When the (001) facet of barium iridium germanide (BaIr$_{4}$Ge$_{6}$) [I-42m, no. 121] (thickness t = 13.4 Å) is calculated with HSE12, the theoretical band gap is 0.00 eV.
When the Ta-Sn compound Ta$_{5}$Sn [Cmmm, no. 65] is calculated with MS-B86bl, the theoretical band gap is 0.00 eV.
When a thin (100)-oriented layer of Y-Zn-Ga compound YZnGa$_{3}$ (approximately 8 Å thick, with In on the outermost Ga sites) is calculated with HSEsol, the theoretical band gap is 0.00 eV.
We ran hybrid DFT (HSE06) on GaSi$_{3}$Sn$_{4}$Bi$_{4}$ [Cm, no. 8] and found that its theoretical band gap is 0.00 eV.
We ran DFT-PBEsol on the (001) facet of calcium silver phosphide (CaAg$_{4}$P$_{2}$) [P4$_{2}$/mnm, no. 136] (thickness t = 4.1 Å) and found that its theoretical band gap is 0.44 eV.
We ran DFT-PBEsol on the (100) facet of magnesium lanthanum tin germanide (Mg$_{2}$LaSnGe) [I4mm, no. 107] (thickness t = 8.8 Å) and found that its theoretical band gap is 0.00 eV.
When the (110) facet of Ca-Zn-Al compound Ca$_{4}$ZnAl [P4/mmm, no. 123] (thickness t = 13.0 Å) is calculated with WC, the theoretical band gap is 0.00 eV.
We ran HISS on Pd$_{2}$SiGe$_{5}$P$_{4}$ [P1, no. 1] (remark: doubtful) and found that its theoretical band gap is 0.25 eV.
When the (100) facet of Rh$_{2}$BaGeP [I4mm, no. 107] (thickness t = 6.0 Å) is calculated with hybrid DFT (HSE06), the theoretical band gap is 0.00 eV.
We ran MS1 on Ba2Pb2HfZr3O12 [P-4m2] and found that its theoretical band gap is 3.21 eV.
We ran rMS-RPBEl on the (001) facet of barium silver iodide (BaAgI$_{3}$) [C2/m, no. 12] (thickness t = 20.3 Å) and found that its theoretical band gap is 3.08 eV.
When a (11-20) film of InGaTe (about 8 Å thick, with Sc for the outermost In) is calculated with v2-sregTM, the theoretical band gap is 0.00 eV.
When the (010) facet of cesium barium cadmium selenide (Cs$_{2}$BaCd$_{2}$Se$_{4}$) [C2/m, no. 12] (thickness t = 8.9 Å) is calculated with hybrid DFT (HSE06), the theoretical band gap is 1.96 eV.
We ran hybrid DFT (HSE06) on the (010) facet of Ti-Mo compound TiMo$_{11}$ [Cmmm, no. 65] (thickness t = 6.6 Å) and found that its theoretical band gap is 0.00 eV.
When PbSnS2 [P21/c] is calculated with HISS, the theoretical band gap is 1.71 eV. Experimentally, PbSnS2 (Pnma) has an optical gap of 1.05 eV.
When the (001) facet of Ca-Rh-Cu compound Ca$_{3}$RhCu [Pmmn, no. 59] (thickness t = 12.9 Å) is calculated with hybrid DFT (HSE06), the theoretical band gap is 0.00 eV.
When a sheet of VOBr2 [Immm] (2 layers) is calculated with r2SCAN+D3(BJ), the theoretical band gap is 0.23 eV.
When the (10-10) facet of scandium zirconium nitride (ScZr$_{2}$N$_{3}$) [P-3m1, no. 164] (thickness t = 5.5 Å) is calculated with hybrid DFT (HSE06), the theoretical band gap is 0.00 eV.
When Ti$_{4}$SiGeW$_{2}$C$_{8}$ [Cm, no. 8] is calculated with OFR2, the theoretical band gap is 0.00 eV.
When ordered HfS$_{1.6}$Se$_{0.4}$ [C2/m, no. 12] is calculated with HSE06+D3(BJ), the theoretical band gap is 1.69 eV. Experiment gives HfS1.6Se0.4 (alloy, P-3m1) a band gap of 1.73 eV (300 K, optical absorption edge).
When titanium oxide (Ti$_{5}$O$_{2}$) [C2/c, no. 15] is calculated with r2SCAN+rVV10, the theoretical band gap is 0.00 eV.
We ran hybrid DFT (HSE06) on the (11-20) facet of strontium magnesium phosphide (SrMg$_{2}$P$_{2}$) [P-3m1, no. 164] (thickness t = 12.8 Å) and found that its theoretical band gap is 2.34 eV.
When cesium bromide (CsBr$_{3}$) [R-3m, no. 166] is calculated with v2-sregTM, the theoretical band gap is 2.37 eV.
We ran hybrid DFT (HSE06) on MgPbBaN$_{6}$Ge$_{6}$O$_{6}$ [R3, no. 146] and found that its theoretical band gap is 4.18 eV.